DFT results

HSE12s run on AsSb3Se2Y6 (C2) finished: V/N = 27 Å^3/atom
r²SCAN run on AgAu2 (I4/mmm) finished: V/N = 18 Å^3/atom
r²SCAN run on Ba3Lu4O9 (R3), +2.4% biaxial strain in the (10-10) plane finished: V/N = 17 Å^3/atom [observed: unstrained Ba3Lu4O9 (R3): volume 16.24 Å³/atom (diffraction)]
r²SCAN run on AlInPt2Zn4 (P-6m2) finished: V/N = 17 Å^3/atom
HSE12+SOC run on Al2Hg (Fm-3m) finished: V/N = 20 Å^3/atom
r²SCAN+SOC run on MoSiV2 (Ama2) finished: V/N = 13 Å^3/atom
PET-OMAD-S (machine-learned potential) run on Ge3Pb2SiSn4 (R3m) finished: V/N = 31 Å^3/atom
PET-OMAD-S (machine-learned potential) run on AlCu (Cm) finished: V/N = 13 Å^3/atom [observed: AlCu (C2/m): volume 14.03 Å³/atom (diffraction)]
rVV10 run on H2InBr5 (P1) finished: V/N = 28 Å^3/atom
HSE03 run on B1-MoN (Fm-3m) finished: V/N = 10 Å^3/atom [observed: MoN (P63mc): volume 10.01 Å³/atom (diffraction)]
r²SCAN+rVV10 run on Sc2Co5NiB4 (Cmmm) finished: V/N = 10 Å^3/atom
LDA run on O4SiZr (F-43m) finished: V/N = 23 Å^3/atom [observed: O4SiZr (I41/amd): volume 10.90 Å³/atom (diffraction)]
LDA run on NiAs-type ScTe finished: V/N = 24 Å^3/atom
LDA run on Tl3BiSe4 (I4/mmm) finished: V/N = 27 Å^3/atom
PET-OMat-S (machine-learned potential) run on Au3Li (Fmmm) finished: V/N = 17 Å^3/atom [observed: Au3Li (Pm-3m): volume 15.68 Å³/atom (diffraction)]
PBEsol run on SrZn5 (P6/mmm) finished: V/N = 18 Å^3/atom [observed: SrZn5 (Pnma): volume 19.59 Å³/atom (diffraction)]
PBEsol run on CdMgS2 (P4/mmm) finished: V/N = 19 Å^3/atom
MACE-MPA-0 (machine-learned potential) run on Au2Ti (I4/mmm) finished: V/N = 17 Å^3/atom [observed: volume 16.74 Å³/atom (diffraction)]
PET-OMat-S (machine-learned potential) run on Au2AsPO8 (C2), +1.2% uniaxial strain along [010] (remark: doubtful: it relaxed to a cell whose proportions differ from the given one's by over 8%) finished: V/N = 16 Å^3/atom
rMS-RPBEl run on OPb3Sn (Pm-3m) finished: V/N = 26 Å^3/atom
r²SCAN run on Cd3MgSSeTe2 (Pm) finished: V/N = 31 Å^3/atom
HISS run on HfN6Ta2Zr3 (P-6m2) finished: V/N = 11 Å^3/atom
PBEsol run on BeMgSe2 (P-4m2) finished: V/N = 21 Å^3/atom
PET-OMat-S (machine-learned potential) run on SeTe4Zn5 (Imm2) finished: V/N = 28 Å^3/atom
HSE06 run on FeSi2 (P4/mmm), +1% uniaxial strain along [001] finished: V/N = 12 Å^3/atom [observed: unstrained FeSi2 (P4/mmm): volume 12.47 Å³/atom (diffraction)]
PET-OMat-S (machine-learned potential) run on As4In2SnZn (I-42m) finished: V/N = 28 Å^3/atom
PBEsol run on O6SnSr2Ti (I4/m) finished: V/N = 12 Å^3/atom
PET-OMat-S (machine-learned potential) run on MgRhSc (I4mm) finished: V/N = 19 Å^3/atom
HISS run on Zr5TiSi4 (P4/m) finished: V/N = 18 Å^3/atom
HSE06 run on MnIr3 (P4/mmm) (remark: not the ground state) finished: V/N = 14 Å^3/atom
TM run on Hf2Sn (Fmmm) finished: V/N = 21 Å^3/atom
rVV10 run on AsClS (P21/m) finished: V/N = 24 Å^3/atom